Computed values

Calculations on GeSiCSn (R3m) (-2.4% biaxial strain in the (10-10) plane) with PBE yield a cell parameter a of 3.760 Å, a cell parameter along the c axis of 37.19 Å, a volumetric mass density of 5.193 g/cm^3, an average distance from each atom to its closest neighbor of 2.150 Å, a shortest Si–neighbor distance in the first coordination shell of 1.898 Å and a largest Si–ligand distance in the first coordination shell of 2.368 Å.
With PBEsol, we obtain for In<sub>5</sub>GaPAs<sub>5</sub> (P3m1) (biaxial ε<sub>∥</sub> = -0.75%, (0001) plane) a volume per atom of 26.6 Å³/atom.
Calculations on GeWS<sub>2</sub>Te<sub>2</sub> (P3m1) (at the lattice parameters of SnWS<sub>2</sub>Te<sub>2</sub>) with PBE yield a DOS within ~0.2 eV of E<sub>F</sub> of 0.654 states/eV per atom.
Calculations on ordered Hf<sub>0.25</sub>Zr<sub>0.75</sub>Se<sub>2</sub> (P-43m) (under 1 GPa pressure) with LDA yield a volume per atom of 22.5 Å³/atom.
With MACE-MPA-0 (machine-learned potential), we obtain for Zr<sub>3</sub>VO<sub>8</sub> (Pm-3m) a volume per atom of 11.0 Å³/atom.
Calculations on Li<sub>6</sub>S<sub>2</sub>HI (C2) with PBEsol+D3 yield a m<sub>e</sub>* of 0.43 m_0.
Calculations on LiAg<sub>5</sub>Pb<sub>2</sub> (Pm) with PBE yield a DOS within ~0.2 eV of E<sub>F</sub> of 0.271 states/eV per atom.
With PET-MAD-S 1.6 (machine-learned potential), we obtain for TiGeO4 (Pmmm) (+1% uniaxial strain along [100]) a volume per atom of 9.9 Å³/atom.
With HSE06@PBE, we obtain for ordered Mg<sub>0.25</sub>Zn<sub>0.75</sub>O (P3m1) (biaxial ε<sub>∥</sub> = -2%, (0001) plane) a theoretical minimum direct band gap of 2.987 eV. Experiment gives Mg0.25Zn0.75O (alloy, wurtzite, P63mc) a band gap of 3.8 eV (film, 300 K, optical absorption).
With PBEsol, we obtain for NaNiTe<sub>2</sub> (C2/c) a net spin moment of 0.07 μB/atom.
With MACE-MPA-0 (machine-learned potential), we obtain for 4H-SiC (under 3 GPa pressure) a volume per atom of 10.4 Å³/atom. When SiC (R3m) at ambient pressure is measured, the volume is 10.35 Å³/atom (diffraction).
With PET-OMat-S (machine-learned potential), we obtain for BaNiSTe (Pmm2) (at 1 GPa) a volume per atom of 25.7 Å³/atom.
Calculations on MoP<sub>2</sub> (C2/m) (applied [010]–[001] shear of +3.38%) with MACE-MPA-0 (machine-learned potential) yield a strain energy of 5.167 meV per atom and a stress in shear of 3.308 GPa.
With PBEsol, we obtain for TaSiC2 (Pmm2) a DOS within ~0.2 eV of E<sub>F</sub> of 0.356 states/eV per atom.
With PBEsol, we obtain for a two-dimensional (2D) nanosheet of SnCdSSe (at the lattice parameters of SnGeSSe) an E<sub>vac</sub> − E<sub>F</sub> of 3.97 eV.
Calculations on Zn<sub>2</sub>NiH<sub>4</sub> (Cmmm) with PBE yield a DOS within ~0.4 eV of E<sub>F</sub> of 0.114 states/eV per atom.